CuF6Ni in R-3, rhombohedral by r²SCAN+U, harmonic → ⟨ω_ph⟩ (r2SCAN+U) 307 cm-1, highest lattice vibrational frequency from r2SCAN with a Hubbard U correction 615 cm-1, zero-point energy (r2SCAN+U) 57.1 meV atom⁻¹
CaGaPSiZn in P3m1, trigonal by r2SCAN meta-GGA → mean atomic volume 20 Å³ per atom
KSbO2 in C2/c by G0W0@r²SCAN (with r²SCAN's spin-orbit coupling added) → theoretical direct QP gap (G₀W₀+SOC) 3.80 eV, theoretical ΔE_g (direct minus fundamental, SOC-corrected G0W0) 0.00 eV
HfP in Fm-3m, cubic by r2SCAN meta-GGA → mean atomic volume 18 Å³ per atom
Al2NaNi in Cmcm, orthorhombic, no spin by r2SCAN meta-GGA → volumetric mass density 2.96 g/cm3, cohesive energy 3.41 eV/atom, DOS at E_F 0.296 per eV per atom
F6GaLu in R-3, rhombohedral, gap: HSE06, wavelength: 589, thickness: 500 by r2SCAN meta-GGA → theoretical Kane energy at the minimum direct band gap 1.61 eV
CuLu3S7Si in P63, hexagonal by r2SCAN meta-GGA → hydrostatic piezoelectric strain constant 15.1 pC/N, lowest eigenvalue of the piezoelectric strain tensor d_3jk (field along polar axis 3) -16.8 pC/N, maximum shear piezoelectric coefficient 52.2 pC/N, maximum thickness-shear electromechanical coupling coefficient k² 23.5 %
LiPbO(OH) in P4/nmm by r²SCAN, averaged at 300 K → mean hole effective mass m_h* 0.73 m0
Ge6SiAs4 in Cm by r²SCAN+rVV10 with independent particles and HSE06's gap, where absorption reaches 1 per μm (remark: by direct transitions alone, 0.59 eV above the indirect gap) → photon energy at which the absorption coefficient reaches 1 μm⁻¹ 1.35 eV
BaBiIO2 in Cmcm, orthorhombic by r2SCAN meta-GGA → mean atomic volume 26 Å³ per atom; vs expt.: volume 24.69 Å³/atom (diffraction)
O4Sn3 in P21/c, monoclinic by r2SCAN meta-GGA → theoretical bandgap energy 2.3 eV; vs expt.: O4Sn3 (P21/c): band gap 2.46 eV (powder, nanostructure, UV-vis diffuse reflectance)
IO3Rb in R3m, rhombohedral by r2SCAN meta-GGA → mean atomic volume 19 Å³ per atom; vs expt.: IO3Rb (Pm-3m): volume 18.47 Å³/atom (diffraction)